Q: What does r2SCAN+D3(BJ) give for ordered Mg0.75Zn0.25O (Cm, monoclinic)?
A: The atomic volume is 11.7 Å³ per atom.

Q: What does DFT-PBEsol give for Cu3MnSc4 (Pmmm, orthorhombic)?
A: The atomic volume is 16.3 Å³ per atom.

Q: What does rev-vdW-DF2 give for Ti6TeSe5 (Cmm2, orthorhombic) (remark: doubtful: it relaxed to a cell whose proportions differ from the given one's by over 8%)?
A: The atomic volume is 19.0 Å³ per atom.

Q: What does MACE-MPA-0 (machine-learned potential) give for YNi2Ga (P63/mmc)?
A: The atomic volume is 16.7 Å³ per atom.

Q: What does SCAN+rVV10 give for HfP2O6Cl2 (P-3m1, trigonal)?
A: The atomic volume is 15.4 Å³ per atom.

Q: What does DFT-PBEsol give for Al5Ir4Nb (P4/mmm, tetragonal)?
A: The atomic volume is 14.0 Å³ per atom.

Q: What does SevenNet-l3i5 (machine-learned potential) give for InTi2N (P63/mmc, hexagonal)?
A: The atomic volume is 14.6 Å³ per atom.

Q: What does EAM (force field) give for TiW4 (I4/m)?
A: The atomic volume is 16.2 Å³ per atom.

Q: What does DFT-PBEsol give for Ga3CuPd4Ce2 (P-4m2, tetragonal)?
A: The atomic volume is 18.0 Å³ per atom.

Task: estimate the DFT-r2SCAN result for SnGePb3Si3 (Cm).
Answer: atomic volume 29.5 Å³ per atom

Q: What does SevenNet-l3i5 (machine-learned potential) give for CuKFCl2 (I4/mcm, tetragonal)?
A: The atomic volume is 21.0 Å³ per atom.

Q: What does PET-OMat-S (machine-learned potential) give for NiCoFe2Pd (P4mm, tetragonal)?
A: The atomic volume is 12.3 Å³ per atom.

Q: What does DFT-PBEsol give for ordered Zn0.25Cd0.25Hg0.5Te (Cm, monoclinic)?
A: The atomic volume is 32.9 Å³ per atom.

Task: estimate the PET-OMat-S (machine-learned potential) result for Tl2RuCl2Br4 (C2/m).
Answer: atomic volume 30.7 Å³ per atom

Task: estimate the SevenNet-l3i5 (machine-learned potential) result for NaAcPb2Se2S2 (Imm2).
Answer: atomic volume 28.6 Å³ per atom

Q: What does DFT-PBEsol give for NpY3Sb4 (Pm-3m, cubic)?
A: The atomic volume is 28.6 Å³ per atom.

Q: What does DFT-r2SCAN give for ordered CoSbTe0.25S0.75 (P1, triclinic)?
A: The atomic volume is 18.0 Å³ per atom.

Q: What does rVV10 give for AsP (P21/m, monoclinic)?
A: The atomic volume is 23.7 Å³ per atom.

Task: estimate the DFT-r2SCAN result for AlGaTe3 (Cc, monoclinic).
Answer: atomic volume 32.3 Å³ per atom

Q: What does SevenNet-0 (machine-learned potential) give for Ca2ZnNAs (P21/m)?
A: The atomic volume is 19.9 Å³ per atom.

Task: estimate the DFT-r2SCAN result for UIr2Si2 (P4/nmm) (remark: not the ground state; doubtful).
Answer: atomic volume 16.8 Å³ per atom
When UIr2Si2 (P4/nmm) is measured, the volume is 16.25 Å³/atom (diffraction).

Q: What does PET-OMat-S (machine-learned potential) give for LaIrRhSnP (P4/nmm)?
A: The atomic volume is 19.1 Å³ per atom.

Task: estimate the optPBE-vdW result for PtHf2Si3 (Fmmm, orthorhombic).
Answer: atomic volume 17.0 Å³ per atom

Q: What does PET-OMat-S (machine-learned potential) give for Hf2RuPdBi2 (I-42d)?
A: The atomic volume is 22.4 Å³ per atom.